We ran DFT-PBEsol on Zr4O5N2 [C2/m] and found that its G is 52 GPa and its modulus of elasticity is 139 GPa. When SrLaAgHgO4 [P2/m] is calculated with DFT-HSE06, the calculated lowest direct bandgap is 3.62 eV and the calculated band gap including spin-orbit coupling is 3.44 eV. Experimentally, SnS (Pnma) has a band gap of 1.07 eV (orthorhombic, ceramic). We ran DFT-HSE06 on herzenbergite (SnS) and found that its calculated bandgap is 1.14 eV. When Na3TeF [Pm-3m] is calculated with DFT-r2SCAN, the volume per atom is 20.3 Å³ per atom. We ran DFT-HSE06 on Li2BaMgTe3 [C2/m] and found that its calculated lowest direct bandgap is 3.14 eV and its calculated band gap including spin-orbit coupling is 2.73 eV. We ran the study of doping limits (r2SCAN+rVV10, against HSE06's band edges) on BaTe [R-3m] and found that its p-type doping limit above the VBM is -0.46 eV and its n-type doping limit below the CBM is -1.47 eV. When Lu5Y6CuO18 [Cm] is calculated with DFT-HSE06, the calculated lowest direct bandgap is 2.11 eV and the calculated band gap including spin-orbit coupling is 2.08 eV. When Ca2ScTaO6 [P21/c] is calculated with DFT-r2SCAN, the bulk modulus B is 169 GPa. When Ag3BiF6 [P21/c] is calculated with r2SCAN+rVV10, the volume per atom is 15.3 Å³ per atom. When CaAgTlIn [Pmma] is calculated with DFT-r2SCAN, the magnetic moment is 0.00 Bohr magnetons per atom. We ran DFT-HSE06 on CsAl2SbTe2 [P-4m2] and found that its calculated bandgap is 1.74 eV. We ran r2SCAN+U on LiAlV4O8 [I-4] and found that its bulk modulus B is 167 GPa. We ran DFT-r2SCAN on Mg2AlO2N [I4/mmm] and found that its bulk modulus B is 197 GPa. When TiPd8 [I4/mmm] is calculated with DFT-r2SCAN, the G is 60 GPa and the modulus of elasticity is 163 GPa. We ran DFT-r2SCAN on the neutral Hf vacancy in HfTaC2 [R-3m] (under hafnium-rich conditions) and found that its defect formation energy is 5.84 eV. When the neutral S vacancy in Ca3Be2As2S2 [R-3m] is calculated with r2SCAN+rVV10, the change in total cell magnetization due to one vacancy is 0.00 μ_B. When the Ag interstitial in K3VSe4 [Pnma] is calculated with r2SCAN+rVV10, the binding energy E_b of one inserted Ag atom is -0.96 eV, the relaxation volume of one Ag interstitial is 27.7 Å^3 and the net cell magnetic moment change ΔM for one added Ag atom is 1 μ_B. We ran DFT-r2SCAN on the GaTiTe3Cl (0001) surface [P-3m1] and found that its *H2O adsorption energy ΔE from r2SCAN is -0.09 eV. When pyrochlore Sc2Ge2O7 is calculated with DFT-HSE06, the E_f is -2.64 eV per atom. When Na3Sn2GeP3 [P31m] is calculated with DFT-HSE06, the calculated bandgap is 1.01 eV. We ran DFT-r2SCAN on the (0001) surface of ZrTe [P-3m1] and found that its surface formation energy is 0.06 J/m^2. When the CsSrBr3 (101) surface [Pnma] is calculated with DFT-r2SCAN, the surface formation energy is 0.20 J/m^2. We ran r2SCAN+rVV10 on the ordered In0.5Ga0.5S (001) surface [Cmc21] and found that its surface formation energy is 0.13 J/m^2. When CaCu2Si2 [I4/mmm] is calculated with DFT-r2SCAN, the G is 61 GPa and the modulus of elasticity is 152 GPa.